zinc-blende InSb [F-43m] by HSE06 hybrid DFT => lattice parameter a 6.547 Å [measured: a = 6.479 Å (zincblende)]
RbSn₂Br₅ [I4/mcm] by MS2 => volume per atom 32.9 Å³/atom
seligmannite PbCuAsS₃ by r2SCAN+D4 => volume per atom 22.7 Å³/atom [measured: volume = 22.44 Å³/atom (diffraction)]
CaSnO₃ (calcium stannate) [Pnma] by RPBE => lattice parameter a 5.797 Å, unit-cell edge length b 8.073 Å, unit-cell parameter c 5.630 Å [measured: a = 5.681, b = 7.906, c = 5.532 Å (diffraction, on the paper's own axes)]